{"formula": "C40 tantalum disilicide(0001) surface", "sg": "P6_222", "case": "d_slab = 8.7 Å", "xc": "vdW-DF-cx", "calculated band gap [eV]": 0.00, "expt.": "bulk TaSi2 (P6422): band gap 0 eV (a metal, no gap)"}
{"formula": "alpha-molybdenum trioxide", "xc": "HSE06@PBE", "calculated band gap [eV]": 3.34, "expt.": "optical gap 3.0 eV (optical absorption)"}
{"formula": "GaAlNP(11-20) surface", "sg": "P3m1", "case": "d_slab = 3.5 Å", "xc": "PBE", "calculated band gap [eV]": 2.38}
{"formula": "La2OSeS", "sg": "Pmn2_1", "xc": "HSE06@PBE", "calculated band gap [eV]": 2.99}
{"formula": "pseudobrookite magnesium dititanate(001) surface", "case": "d_slab = 15.2 Å", "xc": "LDA", "calculated band gap [eV]": 2.02, "expt.": "bulk MgTi2O5 (Cmcm): band gap 3.6 eV (298 K)"}
{"formula": "M'-type yttrium tantalate(010) surface", "case": "d_slab = 16.3 Å", "xc": "HSE06@PBE", "calculated band gap [eV]": 6.04, "expt.": "YTaO4 (P2/c): optical gap 5.1 eV (at an unstated temperature, from absorption and luminescence, on a powder)"}
{"formula": "In3P2Sb", "sg": "I-4m2", "case": "(100) surface, 8.6 Å film", "xc": "PBEsol", "calculated band gap [eV]": 0.68}
{"formula": "BaSrTi2O6", "sg": "Fm-3m", "xc": "HSE06", "calculated band gap [eV]": 3.11, "expt.": "Ba0.5Sr0.5TiO3 (alloy, Pm-3m): optical gap 3.96 eV (film)"}
{"formula": "PdPtGeSi", "sg": "Pmn2_1", "xc": "PBEsol", "calculated band gap [eV]": 0.00}
{"formula": "SnSi2", "sg": "Imm2", "xc": "WC", "calculated band gap [eV]": 0.22}
{"formula": "InSb2S4Cl", "sg": "C2/m", "xc": "PBE+D3(BJ)", "calculated band gap [eV]": 1.45, "expt.": "band gap 1.8 eV (UV-vis diffuse reflectance)"}
{"formula": "WMoSe2Te2", "sg": "Pmn2_1", "case": "2D sheet, 3-layer slab", "xc": "PBE+D3(BJ)", "calculated band gap [eV]": 0.00}
{"formula": "ordered Sc0.5Al0.5N(11-20) surface", "sg": "R-3m", "case": "d_slab = 7.6 Å", "xc": "PBEsol", "calculated band gap [eV]": 0.65}
{"formula": "NaLaZr2O6", "sg": "I-42m", "xc": "HSE06@PBE", "calculated band gap [eV]": 5.67}
{"formula": "lanthanum oxyiodide", "sg": "P4/nmm", "case": "2D sheet, 2-layer slab", "xc": "HSE06", "calculated band gap [eV]": 4.67, "expt.": "bulk LaOI (P4/nmm): optical gap 4.82 eV (powder, diffuse reflectance edge)"}
{"formula": "NaLiTaNbO6", "sg": "R3", "xc": "revPBE", "calculated band gap [eV]": 3.19}
{"formula": "monoclinic NaOH", "sg": "P21/m", "xc": "RPBE", "remark": "doubtful: it relaxed to a cell whose proportions differ from the given one's by over 8%", "calculated band gap [eV]": 2.85}
{"formula": "ThN", "case": "(001) film, about 13 Å thick, with Hf for the outermost Th", "xc": "r2SCAN", "calculated band gap [eV]": 0.00}
{"formula": "WMoSe4", "sg": "Pmma", "case": "sheet, 2 layers", "xc": "LDA", "calculated band gap [eV]": 1.07, "expt.": "Mo0.5W0.5Se2 (monolayer, P63/mmc): optical gap 1.57 eV (monolayer, 300 K, photoluminescence)"}
{"formula": "Cd3Br4Cl2", "sg": "P-1", "case": "2D sheet, number of layers: 1", "xc": "LDA", "calculated band gap [eV]": 3.44}
{"formula": "potassium phosphide", "sg": "P6_3/mmc", "xc": "PBE", "calculated band gap [eV]": 0.21}
{"formula": "NbWMo(010) surface", "sg": "Fmm2", "case": "d_slab = 4.5 Å", "xc": "PBE", "calculated band gap [eV]": 0.00}
{"formula": "NaNbO3", "case": "(10-11) film, about 9 Å thick, with Se for the outermost O", "xc": "HSE06@PBE", "calculated band gap [eV]": 3.80}
{"formula": "BiSb5Te9", "sg": "Cm", "case": "2D sheet, 2-layer slab", "xc": "rev-vdW-DF2", "calculated band gap [eV]": 0.39}
{"formula": "CsBrF", "sg": "I4/mmm", "xc": "LDA", "calculated band gap [eV]": 2.41}
{"formula": "Al8As3PSb4", "sg": "R3m", "xc": "HSE06", "calculated band gap [eV]": 1.17}
{"formula": "In5GaSe6", "sg": "Cm", "case": "2D sheet, number of layers: 1", "xc": "PBE+D3(BJ)", "calculated band gap [eV]": 1.56}
{"formula": "Ag4Zn2Si2S5O3", "sg": "P1", "xc": "HSE06@PBE", "calculated band gap [eV]": 2.00}
{"formula": "WTeSe", "sg": "P6_3mc", "xc": "GW (G0W0 from LDA)", "remark": "doubtful", "calculated band gap [eV]": 1.02}
{"formula": "LiFeSSe", "sg": "P3m1", "case": "(11-20) surface, 5.3 Å film", "xc": "PBEsol", "remark": "doubtful", "calculated band gap [eV]": 0.00}
{"formula": "YAlN2", "sg": "R-3m", "xc": "HSE06", "calculated band gap [eV]": 1.78}
{"formula": "distrontium cuprate(001) surface", "sg": "Immm", "case": "d_slab = 18.8 Å", "xc": "optB86b-vdW", "calculated band gap [eV]": 0.00, "expt.": "bulk Sr2CuO3 (single-chain cuprate, Immm): band gap 1.5 eV"}